| compound | space group | case | measured | method | remark | result |
|---|---|---|---|---|---|---|
| Co2In3 | P-3m1 | - | - | DFT-PBEsol | - | density of states N(E) averaged over approximately EF ± 0.2 eV 0.933 states/eV per atom; DOS spin polarization near EF -25.27 %; polycrystalline shear modulus in the Voigt-Reuss-Hill approximation 55.16 GPa; E_VRH 142.8 GPa; c11 182.2 GPa; c12 91.87 GPa |
| Hg2SiSe4 | I-42m, no. 121 | - | - | DFT-PBEsol | doubtful | orientationally averaged effective hole mass (harmonic average) 0.211 mₑ |
| Ti2S | P6_3/mmc, no. 194 | lattice parameters set to Ti2Se values | - | DFT (LDA) | - | density of states N(E) averaged over approximately EF ± 0.2 eV 0.802 states/eV per atom |
| Ca5Au4Mg | P4/mmm, no. 123 | - | - | DFT-r2SCAN | doubtful | unit-cell parameter c 18.79 Å |
| Nb3PbC | Cmcm | - | - | DFT-PBEsol | - | volume 16.6 Å³ per atom |
| GaIn5As3Sb3 | Pmm2 | +3.6% uniaxial strain along [100] | - | DFT-r2SCAN | - | volume 31.2 Å³ per atom |
| CdHfF6 | P4/mmm, no. 123 | (001) in-plane biaxial strain of -1.5% | - | SevenNet-0+D3(BJ) (machine-learned potential) | - | volume 20.3 Å³ per atom |
| Bi2O2S | Pnnm, no. 58 | at p = 1.5 GPa | - | HLE16 | doubtful: the cell's symmetry or starting geometry may have kept it from a lower structure | calculated VBM–CBM gap 1.37 eV |
| HfTi2Pd4Sb4 | Ama2, no. 40 | - | - | DFT-r2SCAN | - | calculated minimum direct band gap 0.755 eV |
| Ta3PdAu2 | P4/mmm, no. 123 | - | - | DFT-HSE06 | - | calculated VBM–CBM gap 0.00 eV |
| YTiPt6 | P4/mmm, no. 123 | +3.38% [110]/[001] shear strain | - | DFT-r2SCAN | - | density of states N(E) averaged over approximately EF ± 0.2 eV 0.458 states/eV per atom; total energy per atom referenced to zero strain 6.343 meV/atom; shear stress 3.725 GPa |
| Hf2SnGeO8 | Pmmm, no. 47 | - | - | DFT-r2SCAN | - | volume 11.6 Å³ per atom |
| V2RhS4Se2 | P3m1 | - | - | rev-vdW-DF2 | - | calculated density 4.919 g/cc; average nearest-neighbor distance ⟨dNN⟩ 2.403 Å; lattice parameter along the a axis 3.209 Å; unit-cell parameter c 18.59 Å; mean bond length between the Rh site and its 6 nearest neighbours 2.521 Å |
| Co3Al2Se6 | R3, no. 146 | - | - | MACE-MPA-0 (machine-learned potential) | - | c44 13.34 GPa; ν (Hill average) 0.329; aggregate compressional wave velocity VP 3.820 km s⁻¹; transverse elastic wave velocity in the polycrystal 1.928 km s⁻¹; ΘD (elastic) 229.1 K |
| CaAuZn2Ge | I4mm, no. 107 | - | - | TM | - | volume 18.7 Å³ per atom |
| RuFeP4 | P2/m, no. 10 | (001) in-plane biaxial strain of -1% | - | DFT-r2SCAN | - | calculated VBM–CBM gap 0.45 eV |
| FeNi9Zn2 | P4/mmm, no. 123 | at p = 7.5 GPa | - | PBEsol+DMFT | - | largest long-lived d-shell local moment in the paramagnetic state 2.285 μ_B; maximum equal-time d-shell moment 2.595 μ_B |
| Lu4SiGeS2 | Cmmm, no. 65 | - | - | DFT-r2SCAN | - | E_form -1.56 eV atom⁻¹ |
| ZnAl2Se4 | R-3m, no. 166 | - | - | rev-vdW-DF2 | - | conduction-band effective mass 0.15 mₑ |
| cubic GeSe | - | at p = 2 GPa | - | rev-vdW-DF2 | - | polycrystalline shear modulus in the Voigt-Reuss-Hill approximation 48.73 GPa; E_VRH 118.0 GPa; c11 191.5 GPa; c12 6.22 GPa; c44 30.74 GPa; ν (Hill average) 0.211 |
| Y2CrAlO6 | P4/mmm, no. 123 | - | - | DFT-HSE06 | not the ground state | bulk modulus B 217 GPa |
| C14H4S12 | P-1, no. 2 | (010) in-plane biaxial strain of +1.2% | - | DFT (LDA) | - | orientationally averaged effective hole mass (harmonic average) 1.476 mₑ |
| C7H3F2N | P2_1/m, no. 11 | at p = 2 GPa | C7H3F2N (P21/m) at ambient pressure: volume 11.80 Å³/atom (172 K, diffraction) | HSE06+D3(BJ) | - | volume 10.2 Å³ per atom |
| NbIr2Ni | Cmcm | - | - | DFT-PBEsol | - | density of states N(E) averaged over approximately EF ± 0.2 eV 0.864 states/eV per atom |